Simulation summary

Experimentally, SnO2 (rutile (cassiterite), P42/mnm) at ambient pressure has a highest zone-centre phonon of 773 cm⁻¹ (Raman). We ran LDA on rutile SnO2 in P42/mnm (at p = 4.5 GPa) (remark: without LO-TO splitting) and found that its highest phonon wavenumber at q = 0 (without LO–TO splitting) is 775 cm^-1.

We ran BEEF-vdW on SnMgO3 in P21/m ([010] axis strained by -2.4%, remaining dimensions unchanged) (remark: without LO-TO splitting) and found that its highest phonon wavenumber at q = 0 (without LO–TO splitting) is 694 cm^-1.

We ran PBEsol on LaRuRh in Imma (remark: without LO-TO splitting) and found that its highest phonon wavenumber at q = 0 (without LO–TO splitting) is 260 cm^-1.

When Ta2NbV3Mn6 in Cmmm is calculated with r²SCAN (remark: without LO-TO splitting), the highest phonon wavenumber at q = 0 (without LO–TO splitting) is 354 cm^-1.